DFT-PBE predicts that PdCoNi in P3m1, no. 156 has a net magnetic moment of 0.95 μB per atom.

DFT-PBEsol gives a two-dimensional crystal of MoWTe$_4$ a work function of 4.57 eV.

DFT-PBEsol gives the (1 1 0) face of chalcopyrite InCuTe$_2$ (8.7 Å film) an electron affinity of 3.97 eV.

DFT-PBEsol gives a (001) film of Mo (about 11 Å thick) a density of states within about 0.2 eV of the Fermi level of 0.954 states/eV per atom.

DFT-PBE predicts that GeSi4C5 in Cm has a lattice constant a of 10.38 Å, a lattice constant b of 3.128 Å, a lattice constant c of 7.663 Å, a density of 3.760 g/cm³, a mean distance to the nearest neighbour of 1.901 Å and a mean distance from Ge to its 4 nearest neighbours of 1.978 Å.

DFT-PBEsol predicts that Er substituting for Ga in GaAs in I-4m2 (under +3% of biaxial strain in the (001) plane, 1 in 16) has a net spin moment of the cell of 2.922 μB and a largest spin moment on one atom of 2.643 μB.

SevenNet-0 (machine-learned potential) predicts that IrCo in P63/mmc (remark: not the ground state) has a volume of 12.7 Å³ per atom.

DFT-r2SCAN gives a zirconium atom occupying an yttrium lattice site in M-type TaYO$_4$ (1 in 4) a lattice constant a of 6.896 Å, a lattice constant b of 10.85 Å, a lattice constant c of 5.053 Å, a mean distance from the doped site to its 8 nearest neighbours of 2.247 Å and a change in volume per atom of -2.503 %.

DFT-PBEsol gives F substituting for O (next to 1 Mo) in WMoO6 in P4mm (1 in 24) a lattice constant a of 5.323 Å, a lattice constant c of 3.917 Å, a mean distance from the doped site to its nearest neighbour of 1.977 Å and a change in volume per atom of -0.477 %.

revPBE gives the (1 1 0) face of zinc blende BP (6.4 Å film) a surface energy of 1.83 J/m².

LAK gives the (11$\bar{2}$0) face of InCsO$_2$ in P6$_3$/mmc, no. 194 (5.1 Å film) an ionization potential of 3.99 eV.

DFT-PBE gives the (10-10) surface of Mg2SnZn3S3Se3 in P31m (12.1 Å film) a surface energy of 0.21 J/m².

DFT-PBE gives the (11$\bar{2}$0) face of BaS in P6$_3$/mmc, no. 194 (6.6 Å film) an ionization potential of 3.83 eV. As measured, BaS (cubic, Fm-3m) has an ionisation energy of 4.9 eV (298 K, photoelectric threshold).

DFT-PBEsol gives the (111) surface of Ru in Fm-3m (10.9 Å film) a work function of 5.09 eV. Measurements on Ru (P63/mmc) find a work function of 4.73 eV (contact potential difference).

revPBE gives the (1 1 0) face of InAu in P4/mmm, no. 123 (8.0 Å film) (remark: doubtful: it includes the strain energy of another functional's geometry) a surface energy of 0.21 J/m².

r2SCAN+D3(BJ) gives the (100) surface of stishovite (SiO2) in P42/mnm (8.5 Å film) an ionization potential of 9.12 eV. Experimentally, SiO2 (amorphous) has an ionisation energy of 9.4 eV.

HSE06@PBE predicts that CdAs in Pbca, no. 61 (remark: doubtful: the step to a band edge, which was taken from another method's bands, may not hold here) has a theoretical band gap of 0.61 eV.

DFT-PBEsol predicts that the (10$\bar{1}$0) face of RbCs$_3$Br$_2$I$_2$ in R$\bar{3}$m, no. 166 (6.0 Å film) has a surface energy of 0.17 J/m².

DFT-r2SCAN predicts that Ga$_2$In$_2$P$_3$As in R3m, no. 160 has a lattice constant a of 4.046 Å and a lattice constant c of 39.92 Å.

PET-OMAD-S (machine-learned potential) predicts that h-ScN has a volume of 13.1 Å³ per atom. Measurements on ScN (Fm-3m) find a volume of 11.46 Å³/atom (diffraction).

rev-vdW-DF2 gives orthorhombic SnSe in Pnma, no. 62 a theoretical smallest direct gap of 0.691 eV. As measured, it has a smallest direct gap of 1.2 eV (orthorhombic, 300 K).

PET-OMat-S (machine-learned potential) gives a selenium atom occupying an iodine lattice site (site 2 of 2) in Ru$_2$Br$_3$I$_3$ in Amm2, no. 38 (1 in 12) (remark: doubtful: it includes the strain energy of another functional's geometry) a substitution energy of 0.11 eV.

DFT-PBE predicts that ZnHgS$_2$ in Cm, no. 8 has a lattice constant a of 14.94 Å, a lattice constant b of 4.011 Å and a lattice constant c of 9.696 Å.

DFT-PBEsol predicts that a neutral As-on-In antisite in In4SbAs3 in P-43m (32-atom cell) has a theoretical gap between filled and empty levels of 0.142 eV.

DFT-PBEsol predicts that SnMg$_2$GeO$_6$ in Cm, no. 8 has a formation energy of -2.02 eV per atom.

DFT-PBE gives Zn$_5$SSe$_2$Te$_2$ in R3m, no. 160 a volume of 25.2 Å³ per atom.

rev-vdW-DF2 gives TiHf$_3$CN$_3$ in R3m, no. 160 a density of states within about 0.4 eV of the Fermi level of 0.307 states/eV per atom.

SCAN gives a neutral native rhenium interstitial in Re$_3$MoS$_4$Te$_4$ in R3m, no. 160 (48-atom cell) a density of states within about 0.4 eV of the Fermi level of 0.199 states/eV per atom.

DFT-r2SCAN predicts that the (1 1 0) face of Ru$_2$NbTa in P4/mmm, no. 123 (8.6 Å film) has a work function of 4.69 eV.

PBE+D3(BJ) predicts that the (1 1 0) face of beta-SiC (4.6 Å film, hydrogen-capped) has an ionization potential of 5.25 eV.

SevenNet-l3i5+D3(BJ) (machine-learned potential) predicts that HfSn2SSe5 in Cm has a bulk modulus of 32 GPa.

DFT-PBEsol gives Al$_5$Ni$_3$Fe$_2$ in C2/m, no. 12 a lattice constant a of 12.46 Å, a lattice constant b of 3.960 Å, a lattice constant c of 4.939 Å, a density of 6.062 g/cm³, a mean distance to the nearest neighbour of 2.437 Å and a β of the conventional cell of 108.2 °.